Task: estimate the r²SCAN result for trigonal ordered W0.5Mo0.5N in P3m1, No. 156.
Answer: calculated Eg 0.00 eV

As measured, Mn2PtPd (alloy, P4/mmm) has an ordered moment of 4.09 μB (for Mn, 296 K, neutron powder diffraction).
Task: estimate the GGA-PBEsol result for orthorhombic Mn2PtPd in Pmmm, No. 47 (remark: not the ground state).
Answer: mean density of states in a window of roughly ±0.2 eV centred on EF 0.399 states/eV per atom, spin polarisation in the vicinity of the Fermi level -28.52 % and largest atomic spin magnetic moment 3.957 μB

Q: What does DFT-LDA give for orthorhombic CdCl2 in Pnnm, No. 58?
A: The isotropic shear modulus μ (Hill approximation) is 12.70 GPa, the Hill-averaged Young's modulus is 35.10 GPa, the Poisson's ratio (Voigt–Reuss–Hill average) is 0.382, the isotropic aggregate VP is 3.884 km/s and the polycrystalline transverse sound velocity is 1.696 km/s.

Task: estimate the LDA+U result for rhombohedral CuScSn2O6 in R3, No. 146.
Answer: calculated Eg 0.52 eV

Measurements on SiC (cubic, F-43m) find a smallest direct gap of 6.0 eV (300 K).
Task: estimate the revPBE result for 8H-SiC.
Answer: calculated lowest direct band-gap energy E_dir 2.890 eV

Task: estimate the GGA-PBEsol result for monoclinic ordered CdS0.5Se0.5 in Pm, No. 6 (-1.5% uniaxial strain parallel to [100]).
Answer: maximum distance from Cd to its first-shell neighbors 2.639 angstrom and average transverse strain 0.541 %

Task: estimate the MACE-MPA-0 (machine-learned potential) result for trigonal La2YLuO6 in P3m1, No. 156 (P = 6 GPa).
Answer: V/N 14.2 Å3/atom

Q: What does GGA-PBEsol give for tetragonal LiAgIn2S4 in I-4, No. 82?
A: The calculated lowest direct band-gap energy E_dir is 1.222 eV.

Q: What does PET-OMAD-S (machine-learned potential) give for monoclinic AlB5N4As2 in Cm, No. 8?
A: The minimum optical phonon frequency ω_min at the Γ point (imaginary modes negative) is 56.02 cm⁻¹.

Measurements on Ba0.5Sr0.5TiO3 (alloy, Pm-3m) find an optical gap of 3.05 eV (film, spin-coated at 5500 rpm on Si(100), annealed 850 C, reflectance Tauc plot).
Q: What does SCAN give for tetragonal BaSrTi2O6 in P4mm, No. 99 (+1.6% uniaxial deformation along [110], cell otherwise fixed)?
A: The calculated Eg is 2.21 eV.

Task: estimate the PBE0 result for rhombohedral La2ScAlO6 in R-3, No. 148.
Answer: calculated lowest direct band-gap energy E_dir 6.907 eV

Task: estimate the AM05 result for a 2D sheet of ordered SiAs0.5P0.5 (biaxial in-plane strain ε = +2%).
Answer: VBM depth below vacuum 5.41 eV

Task: estimate the r²SCAN result for trigonal Zn4GeSiO8 in P3m1, No. 156.
Answer: crystallographic density Dx 5.307 g cm⁻³, average nearest-neighbor distance 1.812 angstrom, a 5.992 angstrom, cell length c 4.933 angstrom and avg. NN distance at the Zn site (6 neighbors) 2.138 angstrom

Task: estimate the MACE-MPA-0 (machine-learned potential) result for KNbNCl in P-6m2.
Answer: minimum optical phonon frequency ω_min at the Γ point (imaginary modes negative) -129.5 cm⁻¹

Q: What does PBE+D3(BJ) give for trigonal Sn2ZrS5Se in P3m1, No. 156?
A: The V/N is 22.7 Å3/atom.

Task: estimate the PET-OMat-S (machine-learned potential) result for SrCoSO2 in P4/mmm.
Answer: minimum optical phonon frequency ω_min at the Γ point (imaginary modes negative) -142.9 cm⁻¹

Task: estimate the optB88-vdW result for hexagonal ReSSe in P-6m2, No. 187.
Answer: V/N 19.5 Å3/atom

Q: What does GGA-PBEsol give for H2Mg2SiO5 in Imm2 (-1% biaxial strain in the (001) plane)?
A: The V/N is 11.5 Å3/atom.

Task: estimate the DFT-LDA result for monoclinic ZrSnSe4 in P2/m, No. 10 (under biaxial strain of +1.5% in the (100) plane).
Answer: V/N 24.6 Å3/atom

Experiment gives Si (phase not stated) an electron mass of 0.19 m_e (light electrons (smaller of two masses)).
Task: estimate the GGA-PBEsol result for open-framework Si (Si24) in Cmcm.
Answer: me* 0.30 m₀

When PtSi (Pnma) at ambient pressure is measured, the volume is 14.79 Å³/atom (diffraction).
Q: What does DFT-LDA give for orthorhombic PtSi in Pnma (at 6 GPa)?
A: The V/N is 14.3 Å3/atom.

Q: What does GGA-PBEsol give for monoclinic In3Ag5S4 in Cm, No. 8?
A: The E_form is -0.02 eV per atom.

Q: What does GGA-PBE give for orthorhombic ordered Sn0.5Si0.5O2 in C2221, No. 20?
A: The a is 7.442 angstrom, the b-axis lattice constant is 7.450 angstrom, the cell length c is 7.577 angstrom, the crystallographic density Dx is 3.333 g cm⁻³ and the average nearest-neighbor distance is 1.692 angstrom.

Task: estimate the PET-OMat-S (machine-learned potential) result for K2NiF4-type Rb2MnF4.
Answer: V/N 18.7 Å3/atom